PbTiO3 (Amm2), on the lattice of BaTiO3 by GW (G₀W₀@PBE) => calculated energy band gap 3.61 eV
InGaN₂ (P3m1) by hybrid DFT (HSE06) => calculated energy band gap 1.27 eV; vs experiment: In0.5Ga0.5N (alloy, wurtzite, P63mc): band gap 1.75 eV (film, 295 K, optical absorption)
ScGaIn₂N₄ (P4̄2m) by PBEsol0 => calculated lowest direct band-gap energy E_dir 3.071 eV
Na6Cl5I (Cmmm) by DFT (PBE) => calculated lowest direct band-gap energy E_dir 4.612 eV